Calculations on MgCdZnSe3 (P3m1, no. 156) (at the lattice parameters of MgCdZnS3) with HSE06@PBE yield a calculated E_g (direct) of 2.319 eV.
With DFT (LDA), we obtain for Hf3Co3GeSi2 (P-6, no. 174) a volume per atom of 13.9 A^3/atom.
With HSE06@PBE, we obtain for MgZnSe2 (R3m, no. 160) (pressure: 4.5 GPa) a calculated E_gap of 2.94 eV.
Calculations on Cu5MnF8 (R-3m, no. 166) with DFT-r2SCAN yield a magnetic moment of 0.43 Bohr magnetons per atom.
Calculations on hcp Pd (P6_3/mmc, no. 194) with DFT-r2SCAN yield a density of electronic states g(E) within roughly 0.2 eV on either side of the Fermi level of 2.189 states/eV per atom.
Calculations on SrHfO3 (R3m, no. 160) with LDA (VWN) (remark: doubtful) yield a hole effective mass (harmonic mean over directions) of 1.276 m₀.
With DFT-PBE, we obtain for HfNbN2 (P-6m2) a ΔE_f of -1.39 eV/atom.
Calculations on Cr4C3N (Pm-3m, no. 221) with DFT-PBEsol (remark: not the ground state) yield a c44 of 94.65 GPa and a largest on-site spin moment of 1.271 Bohr magnetons.
Calculations on DyCo2SnGe (I4mm, no. 107) with DFT-PBE yield a ΔE_f of -0.42 eV/atom.
With LAK, we obtain for Sn3MgO4 (Amm2) (+0.8% biaxial strain in the (001) plane) a calculated E_g (direct) of 2.491 eV.
Calculations on WPb2 (P6_222, no. 180) (+2% equibiaxial strain in (0001), other strain components zero) with DFT-PBE yield a density of electronic states g(E) within roughly 0.2 eV on either side of the Fermi level of 0.636 states/eV per atom.
Calculations on In2PSb (P-4m2) with DFT (LDA) (remark: doubtful) yield a G_Hill of 24.71 GPa, a VRH Young's modulus of 64.67 GPa, a c11 of 91.50 GPa, a c12 of 33.65 GPa, a c13 of 44.04 GPa and a c33 of 81.17 GPa.
With DFT-PBE, we obtain for MgO (Fm-3m) (+0.8% biaxial strain in the (111) plane) a static dielectric constant κ of 11.2. In the lab, unstrained MgO (halite, Fm-3m) shows a static permittivity of 9.7.
Calculations on GeWO5 (Pmma, no. 51) ([100] axis strained by +1.5%, remaining dimensions unchanged) with DFT (LDA) (remark: doubtful) yield a density of electronic states g(E) within roughly 0.4 eV on either side of the Fermi level of 0.165 states/eV per atom.
Calculations on rock-salt ZnS (Fm-3m) with DFT (LDA) (remark: doubtful: it includes the strain energy of another functional's geometry) yield an energy relative to the P63mc (form 1) phase of 273.8 meV/atom.
Calculations on Sr2AuP (Cmcm) with PET-MAD-S 1.6 (machine-learned potential) (remark: without LO-TO splitting) yield a highest Γ-point phonon frequency of 268 1/cm.
With HSE06@PBE, we obtain for Cd2ZnS2Se (Imm2, no. 44) (-3.6% strain applied along the [010] axis) a calculated E_gap of 2.01 eV.
With PBEsol+D3(BJ)-ATM, we obtain for GeSiC2 (P-6m2, no. 187) (-1% strain applied along the [0001] axis) a static dielectric constant κ of 23.8.
With DFT-PBE, we obtain for Na2PtVO4 (C2/m, no. 12) (at the lattice parameters of Na2NiVO4) a calculated E_gap of 0.00 eV.
Calculations on HfZr3O8 (Amm2) (at 15 GPa) with DFT-PBE yield a cell length a of 3.546 Å, a cell parameter along the b axis of 7.091 Å, a c lattice constant of 10.16 Å, a ρ_calc of 7.542 g/cm^3, a mean NN distance of 2.071 Å and a smallest first-neighbour distance of oxygen of 2.062 Å.
With PET-OMAD-S (machine-learned potential), we obtain for Zr2Ti3N5 (C2/m, no. 12) a volume per atom of 10.3 A^3/atom.
With DFT-PBE, we obtain for GaSb2P2As (P3m1) (remark: doubtful: it relaxed to a cell whose proportions differ from the given one's by over 8%) a density of electronic states g(E) within roughly 0.2 eV on either side of the Fermi level of 0.201 states/eV per atom.
Calculations on SnSi3O8 (C2, no. 5) (pressure: 10 GPa) with DFT-PBE yield a volume per atom of 11.7 A^3/atom.
With PET-MAD-S 1.6 (machine-learned potential), we obtain for PdSe2 (Pa-3) (remark: without LO-TO splitting) a highest Γ-point phonon frequency of 227 1/cm. Experimentally, PdSe2 (orthorhombic puckered pentagonal layered, Pbca) has a highest zone-centre phonon of 271.5 cm⁻¹ (300 K, Raman).